DFT results

HSE06@PBE gives monoclinic MgZn2O3 (space group Cc) a calculated band gap Eg of 3.3 eV. As measured, MgZn2O3 (alloy, P63mc) has a band gap of 3.99 eV (film, optical transmission).

PBE+D3(BJ) gives monoclinic AuTeI (space group P21/c) a calculated band gap Eg of 0.8 eV. In the lab, it shows an optical gap of 0.9 eV (approximate value, spectral reflectance).

PBE gives orthorhombic CoNiSi2 (space group Pmc21) (at a pressure of 3 GPa) a calculated band gap Eg of 0.0 eV.

LDA gives tetragonal CaTiO3 (space group I4/mcm) (at the lattice parameters of SrTiO3) a calculated band gap Eg of 2.1 eV. In the lab, unstrained CaTiO3 (orthorhombic perovskite, Pnma) shows a band gap of 3.46 eV.

PBE gives tetragonal HfSnO4 (space group P-4m2) (at a pressure of 3 GPa) a calculated band gap Eg of 1.9 eV.

HSE06 gives tetragonal Cs2SnPbCl6 (space group P4/mmm) ((001) plane strained biaxially by +2%) a calculated band gap Eg of 1.8 eV.

HSE03 gives hexagonal GaB3N2P2 (space group P-6m2) a calculated band gap Eg of 1.0 eV.

HSE06@PBE predicts that an atomically thin sheet of ordered Mo0.25W0.75Se2 (ε_biax = +3% in plane) has a calculated band gap Eg of 1.6 eV.

PBE gives orthorhombic CuZnF3 (space group Cmcm) (at a pressure of 16 GPa) a calculated band gap Eg of 0.0 eV.

RPBE predicts that cubic Zn3As2 (space group Pn-3m) (at a pressure of 6 GPa) has a calculated band gap Eg of 0.0 eV. In experiments on Zn3As2 (I41/acd) at ambient pressure, the band gap is 1.0 eV.

GLLB-SC predicts that 4H-ZnS (space group P63mc) has a calculated band gap Eg of 3.8 eV. In the lab, it shows a band gap of 3.85 eV (4H).

PBE predicts that orthorhombic VCoAg (space group Imm2) ((001) plane strained biaxially by +1.5%) (remark: doubtful) has a calculated band gap Eg of 0.0 eV.